Computed values

We ran PW91 on trigonal GeSi3 (P3m1, trigonal) (+2% equibiaxial strain in (10-10)) (remark: doubtful: the gap is so narrow that the bands may be crossed or inverted) and found that its computed direct band gap is 0.628 eV.

We ran HSE06@PBE on orthorhombic WMoO6 (Pmn21, orthorhombic) and found that its computed direct band gap is 3.899 eV.

Experiment gives BaSrTi2O6 (alloy, Pm-3m) a smallest direct gap of 3.96 eV (film, optical transmittance). We ran MS2 on orthorhombic BST50 (Imm2, orthorhombic) and found that its computed direct band gap is 2.477 eV.

When a freestanding sheet of ZrSSe is calculated with PBEsol, the computed direct band gap is 0.637 eV.

We ran r2SCAN on tetragonal silicon diselenide (I-42d, tetragonal) and found that its computed direct band gap is 2.893 eV.

Experimentally, ZnV2O6 (C2/m) at ambient pressure has a smallest direct gap of 2.6 eV (powder, diffuse reflectance). We ran HSE06+D3(BJ) on monoclinic zinc metavanadate (C2, monoclinic) (at 15 GPa) and found that its computed direct band gap is 3.533 eV.

We ran HSE06@PBE on monoclinic CdZnGa4O8 (C2/m, monoclinic) (+0.5% equibiaxial strain in (001)) and found that its computed direct band gap is 2.299 eV.

We ran HSEsol on a freestanding sheet of tin disulfide (ε_biax = +2% in plane) and found that its computed direct band gap is 2.636 eV.